Crystal; Space group; Case; Method; Remark; Result; experimental value
Zr3CN2; Immm; -2% uniaxial strain along [001]; GGA-PBE; -; "density of states within about 0.2 eV of the Fermi level 0.280 states/eV per atom; energy relative to the unstrained cell 6.173 meV/atom; uniaxial stress, positive in tension -8.056 GPa"; -
cobalt zirconium silicide (Co2ZrSi2); I4/mmm; -1.5% uniaxial strain along [001]; r²SCAN; -; density of states within about 0.2 eV of the Fermi level 0.462 states/eV per atom; -
MgGePBi; R3m; on the lattice of MgGePSb; GGA-PBE; -; density of states within about 0.2 eV of the Fermi level 0.626 states/eV per atom; -
γ-TiH; P42/mmc; -1.2% biaxial strain in the (001) plane; TPSS; doubtful: the k-mesh, or the interpolation on it, may be too coarse; density of states within about 0.2 eV of the Fermi level 0.535 states/eV per atom; -
zinc antimonide (Zn3Sb2); Pn-3m; -; r²SCAN; doubtful; density of states within about 0.2 eV of the Fermi level 0.273 states/eV per atom; -
scandium iridium arsenide (ScIrAs); P-62m; -; GGA-PBEsol; -; "density of states within about 0.2 eV of the Fermi level 0.574 states/eV per atom; shear modulus (Hill average) 80.50 GPa; Young's modulus (Hill average) 209.9 GPa; elastic constant C11 310.9 GPa; elastic constant C12 125.1 GPa; elastic constant C13 118.9 GPa"; -
CuSbS2; R3m; at 8 GPa; rVV10; -; "density of states within about 0.2 eV of the Fermi level 0.573 states/eV per atom; mean Fermi velocity 4.985 10⁵ m/s"; -
iron vanadium oxide (FeVO4); Cmmm; -; GGA-PBE; -; "density of states within about 0.2 eV of the Fermi level 0.671 states/eV per atom; spin polarisation near the Fermi level -70.24 %; largest spin moment on one atom 1.453 μB"; FeVO4 (P-1): ordered moment = 4.51 μB (for Fe, the largest of three sites, along the ellipse's major axis, at 2 K, by neutron diffraction)
NiPtAgAl; P4mm; -; GGA-PBE; -; "density of states within about 0.2 eV of the Fermi level 0.453 states/eV per atom; mean Fermi velocity 5.227 10⁵ m/s; shear modulus (Hill average) 41.54 GPa; Young's modulus (Hill average) 113.8 GPa; elastic constant C11 164.5 GPa; elastic constant C12 132.9 GPa"; -
zirconium palladium selenide (ZrPdSe4); P2/m; -; vdW-DF; -; density of states within about 0.2 eV of the Fermi level 0.264 states/eV per atom; -
tungsten molybdenum chromium nitride (W2MoCrN4); P-3m1; +1.5% uniaxial strain along [11-20]; DFT-LDA; doubtful; "density of states within about 0.2 eV of the Fermi level 0.451 states/eV per atom; energy relative to the unstrained cell 3.857 meV/atom; uniaxial stress, positive in tension 8.557 GPa"; -
Sc3Ru2; P63/m; -; r²SCAN; doubtful; density of states within about 0.2 eV of the Fermi level 0.448 states/eV per atom; -
lanthanum silver zinc antimonide (La2AgZnSb4); P-4m2; -; GGA-PBE; -; density of states within about 0.2 eV of the Fermi level 0.210 states/eV per atom; -
FeCoPd intermetallic; P3m1; -; r²SCAN; -; "density of states within about 0.2 eV of the Fermi level 0.953 states/eV per atom; mean Fermi velocity 2.887 10⁵ m/s; spin polarisation near the Fermi level -73.08 %; largest spin moment on one atom 3.019 μB"; -
CoNiGeSi; Pmm2; -1% biaxial strain in the (100) plane; r²SCAN; doubtful: the average over energy may be far from the value at the Fermi level itself, and can even change the other way; density of states within about 0.2 eV of the Fermi level 0.517 states/eV per atom; -
NiCu; P-6m2; -; GGA-PBE; doubtful; density of states within about 0.2 eV of the Fermi level 0.832 states/eV per atom; -
ordered Si0.5Ge0.25Sn0.25; P3m1; -; r²SCAN; -; density of states within about 0.2 eV of the Fermi level 0.053 states/eV per atom; -
AuIn2 intermetallic; P-3m1; -; PBE+SOC; -; "density of states within about 0.2 eV of the Fermi level 0.351 states/eV per atom; mean Fermi velocity 11.03 10⁵ m/s"; -
ordered Zr0.4Ti0.6N; R-3m; +4.5% shear strain between [0001] and [1-100]; GGA-PBEsol; -; density of states within about 0.2 eV of the Fermi level 0.364 states/eV per atom; -
chromium gallium boride (Cr3GaB4); Pmmm; -; revTPSS; -; density of states within about 0.2 eV of the Fermi level 0.530 states/eV per atom; -
WHfSTe3; -; sheet, on the lattice of WMoSTe3; DFT-LDA; -; density of states within about 0.2 eV of the Fermi level 0.607 states/eV per atom; -
MoGa intermetallic; P213; -; GGA-PBEsol; -; density of states within about 0.2 eV of the Fermi level 0.705 states/eV per atom; -
MoP; P63/mmc; -1.5% biaxial strain in the (10-10) plane; r²SCAN; -; density of states within about 0.2 eV of the Fermi level 0.397 states/eV per atom; -
Zr2HF; P-4m2; at 6 GPa; GGA-PBE; -; "density of states within about 0.2 eV of the Fermi level 0.439 states/eV per atom; mean Fermi velocity 3.375 10⁵ m/s"; -